Cu2ZnO4 [Fddd], neutral Zn-on-Cu antisite, 28-atom cell, from the pure elements by SevenNet-l3i5 (machine-learned potential) → E_form -0.97 eV
trigonal Hf2SSe2Te [P3m1, #156], neutral sulfur vacancy (VS), 24-atom supercell by PBE+D3(BJ) → avg. 1NN radial relaxation around the defect (+ outward, − inward) 0.032 Å, largest atomic shift in the host crystal 0.036 Å
BaSn [Cmcm] by DFT (PBEsol) (remark: doubtful: it includes the strain energy of another functional's geometry) → enthalpy of formation -0.73 eV/atom
hexagonal BN [P-6m2, #187], nanosheet, 3L by DFT (LDA) → CBM depth below vacuum 1.80 eV [experiment: BN (cubic, F-43m): electron affinity -0.3 eV]
body-centered cubic Au(110) surface, 7.0 Å thick layer by DFT (PBEsol) → mean density of states in a window of roughly ±0.2 eV centred on EF 0.323 states/eV per atom
wurtzite AlAs [P63mc] by r2SCAN+D3(BJ)-ATM → B0 78 GPa [experiment: AlAs (zincblende, F-43m): bulk modulus 74 GPa]
HfZrC2 [P4/mmm], Sc substituting for Zr, 1 in 8 by DFT (PBEsol) → ΔE_sub 0.97 eV
rutile GeO2 by revPBE (remark: doubtful: it includes the strain energy of another functional's geometry) → enthalpy of formation -1.42 eV/atom [experiment: formation enthalpy -580.1 kJ/mol (298.15 K)]
orthorhombic CoTe2 [Pnnm, #58], neutral carbon interstitial defect (C_i), 24-atom supercell by DFT (PBEsol) → mean density of states in a window of roughly ±0.4 eV centred on EF 0.685 states/eV per atom
trigonal AlAsGaP [P3m1, #156] by DFT (r2SCAN) → lattice parameter a 3.924 Å, c 6.468 Å
tetragonal CuFe [P4/mmm, #123] by MACE-MPA-0 (machine-learned potential) (remark: without LO-TO splitting) → top zone-centre optical mode 247 cm-1
monoclinic Be2Se2Te3Zn3 [Cm, #8], neutral beryllium vacancy (VBe) (next to 1 Se and 3 Te), 30-atom cell, chemical potentials of the pure elements by MACE-MPA-0 (machine-learned potential) → E_form 2.03 eV
cubic Mn3Si(110) surface [Fm-3m, #225], 7.9 Å thick layer by RPBE (remark: doubtful) → magnetization M 0.93 Bohr magnetons per atom
rhombohedral InPb(11-20) surface [R-3m, #166], 14.0 Å thick layer by PET-MAD-S 1.6 (machine-learned potential) → surface energy per unit area 0.38 J m⁻²
TiSi, (100) film, about 7 Å thick, with Zr for the outermost Ti by r2SCAN+rVV10 → vacuum work function 3.59 eV
tetragonal CaF4Mg [I41md, #109], substitutional copper impurity at the calcium site (CuCa), sublattice concentration 1/4 by DFT (r2SCAN) → computed widest band gap in the vicinity of the Fermi level 3.726 eV